* SnSr2O4 (Cmce), vanadium at the Sn position, substituted fraction x = 1/4: HSE06 calculated maximum gap around the Fermi energy 3.161 eV, calculated ε(lowest unoccupied) − ε(highest occupied) 3.161 eV, net μ_spin per cell 1 μ_B, largest on-site spin moment 0.849 μ_B [lab value: undoped SnSr2O4 (Cmce): optical gap 4.6 eV (roughly, at an unstated temperature, by optical absorption)]